GGA-PBE predicts that B1 AlN(001) (6.1 Å film) has an ionization energy of 4.9 eV. As measured, AlN (P63mc) has an ionisation energy of 9.5 eV (air-exposed epitaxial film, unchanged after sputter and anneal, synchrotron ARUPS). PBE+D3(BJ) predicts that substitutional indium on the cadmium site in ordered Zn0.75Cd0.25Se [P-43m] (1 in 4) has a calculated widest gap near the Fermi level of 0.774 eV and a calculated gap between filled and empty levels of 0.000 eV. Measurements on Zn0.75Cd0.25Se (alloy, F-43m) find a band gap of 2.46 eV (film, 15 K, photoluminescence). HSE06@PBE gives tetragonal rutile SnO2(100) (12.1 Å film) a calculated smallest direct gap of 3.104 eV. When bulk SnO2 (P42/mnm) is measured, the band gap is 3.6 eV (300 K, optical). GGA-PBE gives NbTaSrBa3O9 [P3m1] a mean electron mass of 0.96 m_e.